DFT results

NaScS2 (R-3m); MS-PBEl; V/N: 20.6 Å3/atom
Ga3Ba2Si (P6/mmm), (11-20) biaxial strain, ε = -1%; PET-OMat-S (machine-learned potential); elastic strain energy: 1.605 meV atom⁻¹; average in-plane stress (tensile positive): -0.907 GPa
alpha-gallia (R-3c), ε_[1-100] = +4.5%, uniaxial; r2SCAN meta-GGA; lowest ω_opt(Γ) (< 0 if imaginary): 142.4 cm-1; mean electronic dielectric constant ε_∞: 4.081; directionally averaged long-wavelength refractive index: 2.020; vs experimental value: Ga2O3 (R-3c): refractive index = 2.01 (film, 269 nm, at 633 nm, spectroscopic ellipsometry); unstrained Ga2O3 (α, corundum, R-3c): electronic permittivity = 3.69
NbCuB (P-62m); DFT (PBEsol); resistivity ρ at 300 K: 92.3 μΩ cm